First-principles data

When H₂O + SiH(OH)(GeH₃)₂ → Si(OH)₂(GeH₃)₂ + H₂ (in water) (1 M undissociated species in pure water, implicit solvent only) is calculated with ωB97M-V/SMD//B3LYP-D4 (remark: checked against only a few measurements), the free-energy change ΔG from reactants to products at 25 °C is -76.1 kJ/mol and the Δ_rE (electronic) is -62.7 kJ/mol.
We ran LDA on r2SCAN+rVV10 geometries on a shorted Hf₀.₅Zr₀.₅O₂-based FeCAP (Pca21 phase, (001) orientation) with CoSi₂(001) electrodes terminated by silicon (ordered alloy slab spanning 10 cation planes, fluorite-phase CoSi₂ constrained to the film's in-plane lattice, one domain, abrupt interfaces, polarization defined against cubic fluorite) (remark: the same calculation in HSE06 missed its lab check; the electrode is strained by up to 5.1%) and found that its electron SBH at the interface on the tail side of the polarization vector is 1.23 eV, its Schottky barrier for electrons Φ_Bn (P toward the contact) is 1.21 eV, its hole barrier height for polarization directed away from the interface is 2.73 eV and its φ_Bp at the interface where P points from the film into the electrode is 2.75 eV.
We ran GGA-PBEsol on a 4-atom Al cluster on W(110) (lowest form found, unreacted with the surface) (remark: the same calculation in r2SCAN+rVV10 missed its lab check) and found that its cluster binding energy per atom vs. separated adatoms on the surface (positive = bound) is 0.34 eV, its adatom detachment energy (one atom, final state an isolated adatom) is 0.56 eV, its E_form per atom (vs. bulk metal) is -0.77 eV, its per-atom atomization energy of the supported cluster, to free atoms and the bare surface is 4.58 eV and its splitting energy into 2-atom + 2-atom adsorbed clusters is 0.61 eV.
When aqueous [SbOF2(OH)3]²⁻ (octahedral, singlet) is calculated with B3LYP-D4/C-PCM with no outer waters, the O-H bond distance (most positive H) is 0.971 Å, the zero-point vibrational energy (ZPVE) is 118.2 kJ/mol and the coordination number of Sb is 6.
We ran r2SCAN+rVV10 on the band of the antisymmetric Ru-O stretch of O bonded to C and three Ru (mixed with the skeletal bend at Ru bonded to O and 9 Ru; 2 modes per cell) at the reacting site before the step OMe* + H* → MeOH (earlier: MeOH dissociates at a bond to H) on bare ruthenium (0001) substrate (lateral cell size 1.0 nm²) and found that its mean length of the bonds involved in the stretch is 2.147 Å, its Cartesian interatomic force constant along the bond is 5.2 eV/Å² and its band composition (share of the assigned motion) is 66 %.
When Na on Hf's site in monoclinic HfO2 [P21/c] (net spin 1 μB at charge 0 and 0 μB at charge -1, in a metastable form at charge 0) is calculated with r²SCAN, the mass-weighted displacement ΔQ between charge states 0 and -1 is 2.99 amu^½ Å and the largest shift in atomic position between the relaxed 0 and -1 charge states is 0.15 Å.
When Gd-doped zinc-blende Al₀.₇₅Sc₀.₂₅N (2.08% of cations replaced) (σ = 0, single SQS configuration, Al₃₅Sc₁₂GdN₄₈) is calculated with r²SCAN (remark: not checked against measurements), the a-axis lattice constant is 4.516 Å.
We ran DD-PBE0 on a peroxo species hosting self-trapped holes (charge state +2) in amorphous In-Ga-Zn-O (cation composition 2:1:2) (in the few-Å vicinity of a VBM O atom, initially threefold coordinated (In 2.02 Å, In 2.08 Å, Zn 2.14 Å)) (remark: a learned potential made the glass; not checked against measurements, and a related check on crystals missed; a single hole may be bound too weakly; one site in one model; includes a lasting rearrangement of the glass) and found that its effective Hubbard correlation energy U of the defect is -0.92 eV.
We ran DD-PBE0 on HSE06 geometries on C at the Si position next to a N vacancy in beta-silicon nitride (charge 0, spin 1/2, on the N site with 3 Si at a mean 1.73 Å, about Cs symmetry, nucleus: Si with 3 N at 1.76 to 1.79 Å, 3.34 Å from the atom with the most spin) (remark: the isotropic part lacks core polarization) and found that its ²⁹Si isotropic hyperfine coupling constant is -20.1 MHz and its ²⁹Si anisotropic HFCC A_aniso (A∥ = A_iso + 2A_aniso) is -1.46 MHz.
We ran one-shot HSE06 on r2SCAN+rVV10 orbitals and geometries on a slab model of the monoclinic ZrO₂ (-111) surface (P21/c, free-standing, 5 cation layers) (substitutional NH on O sites, 2 per side per 44 Å² cell) (remark: not checked against measurements; sensitive to the arrangement of H; the k-mesh can miss a band edge) and found that its electron affinity from the bulk CBM, averaged over both surfaces is 1.48 eV.
When Na on Mg's site in MgO [Fm-3m] (charge -1, no free-carrier scattering) is calculated with r2SCAN + T-matrix and Boltzmann transport (remark: this method missed its lab check on dopants that give free carriers; the defect's scattering is probably a little low), the threshold defect concentration (10% decrease in lattice thermal conductivity κ_lat, 300 K) is 1.6e+20 cm^-3.
We ran r²SCAN on HfO₂ + 3.12 at.% Ca (cation basis), orthorhombic Pbca, antipolar, with 1.56% of O sites empty to balance the dopant charge (-1% biaxial strain relative to the polar phase's (111) plane, lowest-energy orientation for this phase, one Hf₃₁CaO₆₃ SQS cell) (remark: not checked against measurements) and found that its energy relative to the polar orthorhombic Pca2_1 film is -17.8 meV per formula unit.
We ran ωB97X-D3(BJ) on the gas-phase reaction MoOCl4 + HOSiH2OSiH2OH → MoO(OSiH2OSiH2OH)Cl3 + HCl (path: proton relay through the neighboring OH; second reactant: a molecular model of a pair of neighbouring silanols; surface modeled: silica) and found that its molar activation entropy from infinitely separated reactants along the singlet reaction path at 1 bar and 298 K is -219.9 J/(mol K) and its ΔZPE‡ (singlet, relative to separated reactants) is -1.0 kJ/mol.
We ran r2SCAN+rVV10//PBE0-D3(BJ) on the gas-phase reaction Al(CH3CH(CH3)O)(C2H5)2 → AlH(CH3CH(CH3)O)(C2H5) + C2H4 (remark: the same calculation in ωB97M-V missed its lab check on main-group barriers) and found that its ΔH‡(298 K), single step is 130.6 kJ/mol.
We ran r2SCAN+rVV10 on SnS-type monolayer SnS (coherent single-domain switching under +1% biaxial strain, lattice vectors fixed) (remark: not checked against measurements) and found that its polarization switching barrier is 111.25 meV per 4-atom cell.
We ran ωB97M-V//ωB97X-D3(BJ) on RhFCl₂⁻(g) → RhCl₂⁻(g) + F(g) (remark: not checked against measurements; a ground state's spin is unsure) and found that its D(0 K) is 3.36 eV.
When the reaction CH2CH* → CH2* + CH* on N-terminated ε-TaN(10-11) is calculated with harmonic transition-state theory on optB88-vdW//rev-vdW-DF2 (remark: the same calculation in rev-vdW-DF2 missed its lab check on barriers), the log10 of the forward rate coefficient in s⁻¹ at 200 °C is 2.9, the log10 of the forward rate coefficient in s⁻¹ at 300 °C is 4.8, the log10 of the forward rate coefficient in s⁻¹ at 400 °C is 6.1 and the log10(k_rev/s⁻¹) at 300 °C, per site at unit coverages is -2.0.
When Li2Ga [Cmcm] (axes c < a < b) is calculated with r²SCAN, the cell parameter a is 4.505 Å, the b-axis length is 9.429 Å and the cell parameter along the c axis is 4.314 Å. Experiment gives it a = 4.562, b = 9.542, c = 4.364 Å (X-ray diffraction, on the paper's own axes).
We ran r2SCAN+rVV10 on an N atom (bonded to N) of intact adsorbed N2 on Ir(111)-(2×2) with 0.25 ML of O in fcc sites (coverage = 0.98/nm2) and found that its bond distance R(N–N) is 1.11 Å and its vertical distance above the highest heavy atom of the adsorbate-free surface is 1.9 Å.
When the dissociation of AsH₂(OH) into AsH(OH) and H in the gas phase is calculated with B2GP-PLYP-D3(BJ)//ωB97X-D3(BJ) (remark: not checked against measurements), the energy required to break the bond at T = 0 K is 2.84 eV.
We ran r²SCAN on indium(III) antimonide [F-43m] (tensile axis ∥ [110], all other σ_ij = 0) and found that its minimum eigenvalue of the acoustic tensor at 20% tensile strain is 1.9 GPa.
We ran rev-vdW-DF2 on the reaction HCl* → Cl* + H* on Si-terminated tetragonal MoSi2(112) precovered with 4.8 Si per nm² (simulation cell of 1.24 nm² in the surface plane) (remark: not checked against measurements; an adsorbed state may be short-lived) and found that its energy change of the surface reaction, each species adsorbed on its own is -1.62 eV.
When a vanadium substitutional in c-silicon (charge 0, spin 1/2, about D2d symmetry, nucleus: Si with 4 Si at 2.35 to 2.36 Å, 5.98 Å from the atom with the most spin, mean of 8 alike) is calculated with PBEsol on HSE06 geometries (remark: the ground state is unsure; not a gapped ground state in this method; sensitive to the k-mesh; the isotropic part lacks core polarization), the ²⁹Si isotropic hyperfine coupling constant is 2.31 MHz and the ²⁹Si anisotropic HFCC A_aniso (A∥ = A_iso + 2A_aniso) is 0.25 MHz.
When gaseous Ni(CO)2(PH3) (name: dicarbonyl(phosphine)nickel) is calculated with r2SCAN-D4//ωB97X-D3(BJ) (remark: not checked against measurements; the double hybrid and the other functionals disagree), the VIE is 8.17 eV, the first adiabatic ionization energy is 7.78 eV and the electron affinity at the fixed neutral geometry is 0.63 eV.
We ran PBE0-D3(BJ)//ωB97X-D3(BJ) on the gas-phase dissociative ionization e⁻ + Ge(OH)(OtBu) → Ge(OtBu) + OH⁺ + 2 e⁻ (remark: not checked against measurements) and found that its 0 K thermochemical threshold energy is 17.33 eV.
We ran LAK on r2SCAN geometries on an In atom (bonded to 5 O; 2.59 Å from the defect) at interstitial H (charge -1; as a hydroxyl; nearest metals In at 2.6 Å, Ga at 2.6 Å, Ga at 3.1 Å, In at 3.3 Å and Ga at 3.4 Å) in amorphous InGaZnO4 of low density (5.53 g/cm³) (remark: such values missed their lab check, which had only other elements; a learned potential made the glass; metals trap two of the electrons, and in HSE06 such forms are almost never as stable as charge +1) and found that its ¹¹⁵In NQCC (C_Q) is -272 MHz.
We ran ωB97M-V//ωB97X-D3(BJ) on the complex between the products SiH₃OCHO and HN(CH₃)₂ of the gas-phase SiH₃N(CH₃)₂ + HCOOH protolysis (multiplicity = 1) (remark: not checked against measurements) and found that its enthalpy relative to the separated reactants at 298 K is -75.8 kJ/mol.
When an interstitial P atom in wurtzite aluminum nitride [P6₃mc] (defects of charge -1 at 1×10²⁰ cm⁻³, no scattering by free electrons or holes, mean over crystal directions) is calculated with HSE06 (partly with r2SCAN force constants) + T-matrix and Boltzmann transport (remark: the same calculation in r2SCAN missed its lab check on dopants that give free carriers; the defect's scattering is probably a little low), the phonon heat conductivity at a temperature of 200 K is 118 W m-1 K-1, the phonon heat conductivity at a temperature of 400 K is 76.5 W m-1 K-1 and the phonon heat conductivity at a temperature of 600 K is 58.9 W m-1 K-1.
We ran HSE06-D3(BJ)//r2SCAN+rVV10 with a ωB97M-V cluster correction on the etch step (*O)3SiF + PF3(g) → (*O)2SiF2 + *OPF2 (PF3 breaking the Si-O back bond) on α-cristobalite SiO₂ cut along the (101) plane and hydroxylated to 4.9 Q³ Si–OH groups per nm² (periodic slab with a lateral area of 1.63 nm²) (remark: r2SCAN+rVV10 missed its lab check on barriers) and found that its forward barrier from the adsorbed state is 2.13 eV, its relative TS energy (separated reactants = 0) is 1.83 eV, its reverse activation energy is 1.31 eV and its ΔE‡_overall (maximum of E_j − E_i with state j after state i) is 2.13 eV.
When the gas-phase reaction MoOCl4 + SiH(OSiH3)3 → MoO(Si(OSiH3)3)Cl3 + HCl (second reactant: a molecular model of a hydride; surface modeled: silica) is calculated with PBE0-D3(BJ)//ωB97X-D3(BJ) (remark: not checked against measurements; a species has a lower, rearranged form), the 298 K reaction enthalpy is 21.0 kJ/mol.
We ran RPBE//r2SCAN+rVV10 on the reaction GaCl(g) → GaCl* (adsorption of a growth species) on clean InP(110) (1.47 nm² cell) (remark: not checked against measurements) and found that its adsorption energy (negative if bound) is -0.59 eV.
We ran LAK on r2SCAN geometries on an O atom (bonded to 2 Ga and 1 Zn; 3.47 Å from the defect) at an O vacancy holding two H (charge 0; as two H on metals; the missing O was bonded to 1 In and 3 Zn; nearest metals Zn at 1.9 Å, Zn at 2.1 Å, In at 2.1 Å, Zn at 2.8 Å and Zn at 3.3 Å) in amorphous multicomponent oxide with In, Ga and Zn cations in a mole ratio of 3:1:1 (remark: such values missed their lab check; a learned potential made the glass) and found that its ¹⁷O quadrupolar coupling constant C_Q is 4.02 MHz.